Calculated properties

We ran r²SCAN on In4NSb3 (space group I222) (under an applied pressure of 2 GPa) (remark: doubtful: it relaxed to a cell whose proportions differ from the given one's by over 8%) and found that its mean atomic volume is 23.9 Å³ per atom. In the lab, unstrained Pd3Nb (I4/mmm) shows a volume of 15.01 Å³/atom (diffraction). When D022 Pd3Nb (space group I4/mmm) (ε_biax = +2.4% in the (001) plane) is calculated with LDA, the mean atomic volume is 14.9 Å³ per atom. We ran PBEsol on Pb2RuCaO6 (space group R-3) (R-3-type order, 57% pairs of dissimilar atoms) (remark: doubtful) and found that its mean atomic volume is 13.5 Å³ per atom. We ran PET-OMAD-S (machine-learned potential) on In3ZnRh2Y3 (space group P-62m) and found that its mean atomic volume is 20.8 Å³ per atom. We ran PET-OMat-S (machine-learned potential) on Pt3Pd3Ge8 (space group P2/m) (P2/m-type order, 100% pairs of dissimilar atoms) and found that its mean atomic volume is 18.2 Å³ per atom. When Zn3Pb2S5 (space group R3m) is calculated with optB88-vdW, the mean atomic volume is 25.7 Å³ per atom. When TeSe (space group P1) is calculated with PBEsol, the mean atomic volume is 27.5 Å³ per atom. We ran rev-vdW-DF2 on Mo2Ta2S7Te (space group P3m1) and found that its mean atomic volume is 19.6 Å³ per atom.